PdSeO3 (P21/m) by PBEsol+DMFT → calculated band gap 1.41 eV; vs experiment: PdSeO3 (P21/m): optical gap 2.71 eV (nanostructure, 2 layers, UV-vis absorption)
monoclinic TaSn2TiSe5S3 (Pm, no. 6) by r2SCAN+D3(BJ) → calculated band gap 0.00 eV
(001) monoclinic Ta2Y2C3 surface (C2/m, no. 12), d_slab = 10.9 Å by HSE12s → calculated band gap 0.00 eV
cubic PuSb (plutonium antimonide) (Fm-3m, no. 225), (001) surface, d_slab = 12.3 Å by HSEsol → calculated band gap 0.00 eV